DFT results

| formula | space group | functional | result | experimental value |
|---|---|---|---|---|
| B2 AlRu | - | r²SCAN+SOC | V/N 13.3 Å^3/atom | volume = 13.39 Å³/atom (diffraction) |
| CaPb3Se2S2 | P4/mmm | GGA-PBEsol | shear modulus (VRH average) 30.88 GPa; Young's modulus E in the Hill approximation 78.42 GPa; C11 138.3 GPa; C12 16.03 GPa; C13 15.76 GPa; C33 139.0 GPa | - |